Simulation summary

At the LDA level, MoRu2Al (space group Fm-3m) shows a Poisson's ratio (Hill average) of 0.342, a longitudinal speed of sound in a polycrystal of 6.434 km/s, a transverse speed of sound in a polycrystal of 3.152 km/s and an elastic Debye temperature of 441.5 K.
In the lab, Au (Fm-3m) at ambient pressure shows a volume of 16.88 Å³/atom (293 K, diffraction). At the EAM (force field) level, Au (at 12 GPa) shows a volume of 16 Å³/atom.
At the mBJ level, rhombohedral Ca<sub>2</sub>PI (space group R-3m) (biaxial ε<sub>∥</sub> = -0.8%, (11-20) plane) shows a hole mass (harmonic mean over directions) of 0.935 m_e.
Measurements on PdTe (P63/mmc) find a volume of 21.17 Å³/atom (diffraction). At the PET-OMAD-S (machine-learned potential) level, kotulskite (PdTe) (space group P63/mmc) shows a volume of 21 Å³/atom.
According to PET-OMAD-S (machine-learned potential), tetragonal WNbTaC<sub>3</sub> (space group I4mm) has an elastic constant C44 of 101.9 GPa, a Poisson's ratio (Hill average) of 0.300, a longitudinal speed of sound in a polycrystal of 6.289 km/s, a transverse speed of sound in a polycrystal of 3.360 km/s and an elastic Debye temperature of 506.3 K.
According to LDA, trigonal Al<sub>2</sub>CaC<sub>2</sub> (space group P-3m1) has a hole mass (harmonic mean over directions) of 0.486 m_e.
According to LDA, Cu3Au-type Cu<sub>3</sub>Pt (+2.4% uniaxial deformation along [001], cell otherwise fixed) has a density of states within about 0.2 eV of the Fermi level of 0.452 states/eV per atom, a mean Fermi velocity of 5.105 10⁵ m/s and an energy relative to the unstrained cell of 4.109 meV/atom.
At the r2SCAN level, trigonal NbHfCN (space group P3m1) shows an elastic constant C33 of 605.8 GPa, an elastic constant C44 of 111.9 GPa, a Drude plasma energy (mean over directions) of 3.130 eV, a Drude plasma energy (in the basal plane) of 2.651 eV, a Drude plasma energy (along c) of 3.916 eV and a resistivity times mean free path, ρλ (mean over directions) of 30.23 10⁻¹⁶ Ω m².
According to PBE+D4, rhombohedral Sr<sub>2</sub>NH (space group R-3m) has a volume of 19 Å³/atom.
In the lab, GaAgTe2 (I-42d) shows a density of 6.05 g/cm³ (chalcopyrite, X-ray) and a = 6.3 Å (chalcopyrite, 300 K). At the PBEsol level, chalcopyrite GaAgTe<sub>2</sub> shows a density of 6.025 g/cm³, a mean distance to the nearest neighbour of 2.663 Å, a lattice constant a of 6.270 Å, a lattice constant c of 12.14 Å and a mean distance from the Ga site to its 4 nearest neighbours of 2.638 Å.
At the PBE level, trigonal Zn<sub>2</sub>CaSb<sub>2</sub> (space group P-3m1) (at 1 GPa) shows a density of states within about 0.2 eV of the Fermi level of 0.037 states/eV per atom.
According to PBEsol, tetragonal Zr<sub>2</sub>Si (space group I4/mcm) has a density of states within about 0.2 eV of the Fermi level of 0.506 states/eV per atom, a Drude plasma energy (mean over directions) of 3.520 eV, a Drude plasma energy (in the basal plane) of 2.844 eV, a Drude plasma energy (along c) of 4.583 eV, a resistivity times mean free path, ρλ (mean over directions) of 19.06 10⁻¹⁶ Ω m² and a resistivity times mean free path, ρλ (in the basal plane) of 26.39 10⁻¹⁶ Ω m².
At the PBEsol level, tetragonal Zr<sub>2</sub>TiN<sub>3</sub> (space group I4/mmm) shows a theoretical band gap of 0.0 eV.
At the revPBE level, LiPN2 (space group I-42d) (at 20 GPa) shows a theoretical band gap of 3.7 eV.
Experimentally, GaCaSiH (P3m1) has a volume of 17.26 Å³/atom (diffraction). According to LDA, trigonal GaCaSiH (space group P3m1) has a volume of 16 Å³/atom.
In the lab, unstrained CdTe (F-43m) shows a volume of 34.01 Å³/atom (diffraction). At the PBEsol level, CdTe (biaxial ε<sub>∥</sub> = -1.5%, (110) plane) shows a volume of 34 Å³/atom.